cubic indium(III) nitride (space group F-43m) (at 3 gigapascals) was studied in PBE, where its volume equals 15.7 Å³ per atom. Experiment gives InN (P63mc) at ambient pressure a volume of 15.39 Å³/atom (diffraction).

HfTi3N4 (space group C2/m) (+4.5% biaxial strain in the (001) plane) was studied in PET-OMat-S (machine-learned potential), where its volume equals 10.8 Å³ per atom.

Within PBE+rVV10L, orthorhombic Ti3WSi8 (space group Amm2) (+2% strain applied along the [100] axis) is found to have a density of states within about 0.4 eV of the Fermi level of 0.426 states/eV per atom.

Ag3CuAl8 (space group C222) (+1.6% biaxial strain in the (001) plane) was studied in EAM (force field), where its energy relative to the unstrained cell equals 1.395 meV/atom and its mean in-plane stress, positive in tension equals 0.760 GPa.

A free-standing 2D crystal of antimony(III) sulfide was studied in PBE+D4, where its ionization potential equals 5.81 eV.

Within BLYP, tetragonal ordered PbZr0.5Ti0.5O3 (space group I4/m) is found to have a mean electron mass of 0.90 electron masses.

monoclinic AgSb2 (space group P2_1/c) was studied in PBEsol, where its bulk modulus equals 50 GPa.

Within PBE, tetragonal ordered Cd0.5Zn0.5Se (space group P-4m2) (in the unit cell of CdZnS2) is found to have a mean distance to the nearest neighbour of 2.425 Å and a mean distance from the Se site to its 4 nearest neighbours of 2.467 Å.

Within PBE, orthorhombic Rh4CoPb2P (space group Pbam) is found to have a lattice constant a of 6.211 Å, a lattice constant b of 10.72 Å and a lattice constant c of 3.930 Å.

zinc(II) oxide (+2% strain applied along the [0001] axis) was studied in Tersoff (force field), where its volume equals 11.9 Å³ per atom. Experiment gives unstrained ZnO (P63mc) a volume of 11.90 Å³/atom (298 K, diffraction).

tetragonal Cr3CoPdNi (space group P4mm) was studied in PET-OMat-S (machine-learned potential) (remark: without LO-TO splitting), where its top optical phonon equals 225 cm⁻¹.

Within PBEsol, beta′-AgZn (space group Pm-3m) is found to have a density of states within about 0.2 eV of the Fermi level of 0.243 states/eV per atom and a mean Fermi velocity of 14.65 10⁵ m/s.

ScAlO3 (space group I4/mcm) was studied in PBEsol, where its mean electron mass equals 1.18 electron masses.

Ge2P2Te5 (space group P-3m1) was studied in rev-vdW-DF2, where its volume equals 26.3 Å³ per atom.

Within PBEsol, Cs2Ag2SiGeO6 (space group C2) is found to have a mean distance from the Cs site to its first shell of neighbours of 2.987 Å.

Within PBEsol, trigonal ZrSi7C8 (space group P3m1) is found to have a calculated smallest direct gap of 0.997 eV.